| Crystal | Space group | Case | lab value | Method | Remark | Atomic volume [Å^3/atom] |
|---|---|---|---|---|---|---|
| Ba₄CuPt | P2/m, #10 | - | - | r2SCAN+rVV10 | - | 44.8 |
| Ge₀.₉₃₃Hg₀.₀₆₇Te | R3m, #160 | chemically disordered alloy | - | r2SCAN+rVV10 | - | 27.2 |
| Fe₀.₇₅Mn₀.₂₅Pt | P4/mmm, #123 | chemically disordered alloy | - | r2SCAN meta-GGA | One of its two starts of the spins gave no result, and may have been far lower, so its energies are only upper limits | 14.2 |
| LiZnI3 | P-1 | - | - | r2SCAN+rVV10 | - | 35.6 |
| GeS₂ | I4̄2d, #122 | - | volume = 22.88 Å³/atom (diffraction) | r2SCAN meta-GGA | - | 24.2 |
| Cu₂Cd₀.₅Mn₀.₅SiSe₄ | Pmn2₁, #31 | chemically disordered alloy | - | r2SCAN meta-GGA | - | 22.0 |
| CuGaS1.792Se0.208 | I-42d | random alloy | - | r2SCAN meta-GGA | - | 18.9 |
| Mn₀.₅Pd₀.₅NiAs | P6̄2m, #189 | chemically disordered alloy | - | r2SCAN meta-GGA | - | 13.7 |